Calculated properties

[GGA-PBE] scandia in R-3c, rhombohedral: volume = 12.0 Å³ per atom [lab value: Sc2O3 (Ia-3): volume 11.89 Å³/atom (296 K, diffraction)]
[MACE-MPA-0 (machine-learned potential)] M'-yttrium tantalate in P2/c, monoclinic: volume = 12.7 Å³ per atom [lab value: volume 12.25 Å³/atom (diffraction)]
[r²SCAN] yttrium niobate in P21, monoclinic: volume = 12.0 Å³ per atom [lab value: YNbO4 (C2/c): volume 12.36 Å³/atom (diffraction)]
[PET-OMAD-S+D3(BJ) (machine-learned potential)] LiBiCl4 in C2/m: volume = 23.9 Å³ per atom
[PET-OMat-S (machine-learned potential)] tetragonal tungsten(VI) oxide in P4/ncc, tetragonal: volume = 14.3 Å³ per atom [lab value: volume 13.74 Å³/atom (diffraction)]
[GGA-PBEsol] CGeSi10Sn4 in Cm, monoclinic: volume = 21.8 Å³ per atom
[PET-OMAD-S (machine-learned potential)] Ru3Ir in Imm2: volume = 13.5 Å³ per atom
[GGA-PBEsol] Ir3Pd in Pm-3m: volume = 14.2 Å³ per atom
[PET-OMAD-S (machine-learned potential)] Mg2N2Sr in P-3m1, trigonal: volume = 14.2 Å³ per atom
[GGA-PBE] Mo3Re in Pm-3n: volume = 15.7 Å³ per atom
[GGA-PBEsol] HfNbO6Sr2 in P4/mmm, tetragonal: volume = 13.4 Å³ per atom
[GGA-PBEsol] Ge6NbTa2 in C222, orthorhombic: volume = 15.8 Å³ per atom
[PET-OMat-S (machine-learned potential)] B2GaInN4 in I-4, tetragonal: volume = 9.1 Å³ per atom
[r²SCAN] GeO3Ti in P4mm, tetragonal: volume = 12.6 Å³ per atom
[rev-vdW-DF2] MoO6W in Pm, monoclinic: volume = 12.7 Å³ per atom
[PBE+D3(BJ)] RbF in Fm-3m: volume = 22.8 Å³ per atom [lab value: volume 22.43 Å³/atom (diffraction)]
[PET-MAD-S 1.6 (machine-learned potential)] Hf2N3Zr2 in R3m, rhombohedral: volume = 13.6 Å³ per atom
[GGA-PBE] NaYS2 in R-3m: volume = 22.9 Å³ per atom [lab value: volume 22.49 Å³/atom (302 K, diffraction)]
[GGA-PBEsol] AlGaSb2 in Cm, monoclinic: volume = 22.8 Å³ per atom
[MACE-MPA-0 (machine-learned potential)] CdO3Zn2 in P3m1, trigonal: volume = 13.8 Å³ per atom
[r²SCAN+rVV10] W2MoSi6 in C222: volume = 13.3 Å³ per atom
[r²SCAN] Ba2ClP in R-3m, rhombohedral: volume = 35.5 Å³ per atom [lab value: volume 35.15 Å³/atom (diffraction)]
[non-SCC DFTB (tight binding)] alpha-cristobalite silica: volume = 13.5 Å³ per atom [lab value: volume 14.40 Å³/atom (338 K, diffraction)]
[PBE+D3] Sr2CuO3 in Immm: volume = 14.8 Å³ per atom [lab value: volume 14.54 Å³/atom (diffraction)]